How well do first-principles methods describe C6H4Cu2N2S2 (Ama2)?

Volume. Calculations give 12.1 Å³/atom with r²SCAN+rVV10. Measurements give 12.71 Å³/atom (293 K, diffraction).